HSE06 predicts that Pd2RhIn3 (P-3m1) has an electronic density of states near the Fermi level (within about 0.2 eV) of 0.421 states/eV per atom.

r²SCAN predicts that Na2LaTlI6 (R3) (under 2 GPa pressure) has an ε(0) of 7.7.

PET-MAD-S 1.6 (machine-learned potential) gives V3Pd2 (I4/mmm) a G_H of 54.10 GPa, an E_Hill of 146.5 GPa, an elastic constant C11 of 228.5 GPa, an elastic constant C12 of 138.5 GPa, an elastic constant C13 of 140.3 GPa and an elastic constant C33 of 208.4 GPa.

PBEsol predicts that HfAuAl (P-6m2) has an electronic density of states near the Fermi level (within about 0.2 eV) of 0.515 states/eV per atom, a mean Fermi speed of 4.845 10⁵ m/s, a G_H of 72.33 GPa, an E_Hill of 186.2 GPa, an elastic constant C11 of 266.3 GPa and an elastic constant C12 of 111.7 GPa.

PBEsol predicts that Ga2CS (I-42d) has a volume of 15.7 Å3/atom.

MACE-MPA-0 (machine-learned potential) gives Pt2IrCu3 (P4/mmm) an E_f of 0.00 eV atom⁻¹.

MACE-MPA-0 (machine-learned potential) gives MgPb2SSe2 (P-3m1) an E_f of -0.76 eV atom⁻¹.

HSE06 gives BaNiO3 (P63mc) (under biaxial strain of -1% in the (0001) plane) a calculated band gap of 3.09 eV.

HISS+SOC predicts that CdZn4Se2Te3 (R3m) (-1% uniaxial strain along [1-100]) has a volume of 27.1 Å3/atom.

RS-DDH gives InGaAl2O6 (R3m) a calculated smallest direct gap of 5.109 eV.

DD-RSH-CAM gives Ca2CdO3 (P-3m1) a calculated smallest direct gap of 5.457 eV.

r²SCAN gives In3BN2P2 (P-4m2) (+0.75% biaxial strain in the (001) plane) a calculated band gap of 0.00 eV.

PBEsol gives Mo4CuPt3 (Amm2) an incompressibility of 284 GPa.

HISS gives Cd6S5Se (C2/m) a calculated smallest direct gap of 1.355 eV.

MACE-MPA-0 (machine-learned potential) gives ZrNbMoN3 (P6322) a lowest zone-center optical phonon frequency (negative if imaginary) of 91.16 1/cm.

PBEsol+DMFT gives TiIrBi (F-43m) a maximum PM-phase persistent d-shell moment of 0.000 μB and a largest equal-time local magnetic moment of any d shell of 1.576 μB.

HSE06 gives ZnPb2Sn2Te5 (Imm2) an electronic density of states near the Fermi level (within about 0.2 eV) of 0.046 states/eV per atom.

PBEsol+SOC gives FeRuRhGe (F-43m) an electronic density of states near the Fermi level (within about 0.2 eV) of 0.805 states/eV per atom, a max. atomic spin moment m_s of 3.000 μB and a largest absolute orbital contribution to an atom's magnetic moment of 0.080 μB.

N12-SX gives TiTaWAg (P4mm) (on the lattice of TiTaWRu) an electronic density of states near the Fermi level (within about 0.2 eV) of 0.696 states/eV per atom and a mean Fermi speed of 4.822 10⁵ m/s.

PBEsol gives HfTiRu2 (Fm-3m) (+2.4% biaxial strain in (001), no Poisson relaxation) (remark: without LO-TO splitting) a highest phonon wavenumber at q = 0 (without LO–TO splitting) of 228 1/cm.

PBEsol gives B2CSe (I-42d) (remark: doubtful) an ε(0) of 10.4.

PBEsol predicts that Mg3Cd3Zn4Sn2 (I4/mmm) has an E_f of -0.02 eV atom⁻¹.

r²SCAN predicts that TaV3WRu (Imm2) has a mean nearest-neighbour (NN) distance of vanadium for a coordination number of 14 of 2.834 Å.

As measured, SiO2 (P3221) has a volume of 12.56 Å³/atom (diffraction). HSE06+D3(BJ) predicts that SiO2 (P-3m1) has a volume of 9.1 Å3/atom.

HSE06 predicts that Na2CaO2 (P-3m1) has a calculated band gap of 4.31 eV.

PBEsol predicts that MgHgTe2 (P3m1) has a volume of 34.0 Å3/atom.

PBEsol predicts that Zr5Ru3 (P4/mmm) (-2.25% uniaxial deformation along [110], cell otherwise fixed) has an electronic density of states near the Fermi level (within about 0.2 eV) of 0.689 states/eV per atom, a strain energy of 7.484 meV per atom and a stress along the uniaxial loading direction (positive for tension) of -6.006 GPa.

r²SCAN predicts that Zr2Te (P-3m1) (remark: without LO-TO splitting) has a highest phonon wavenumber at q = 0 (without LO–TO splitting) of 244 1/cm.

PBEsol predicts that SrRhF6 (R-3) has a lowest zone-center optical phonon frequency (negative if imaginary) of 78.12 1/cm.

mBEEF predicts that TiZnIn2 (P4/mmm) (remark: doubtful: it includes the strain energy of another functional's geometry) has an E_f of -0.19 eV atom⁻¹.

M06 predicts that Ca5Se4Te (I4/m) (-3% biaxial strain in (001), no Poisson relaxation) has a calculated smallest direct gap of 4.090 eV.

MACE-MPA-0 (machine-learned potential) gives NbPt4 (I4/m) a lowest zone-center optical phonon frequency (negative if imaginary) of 86.63 1/cm.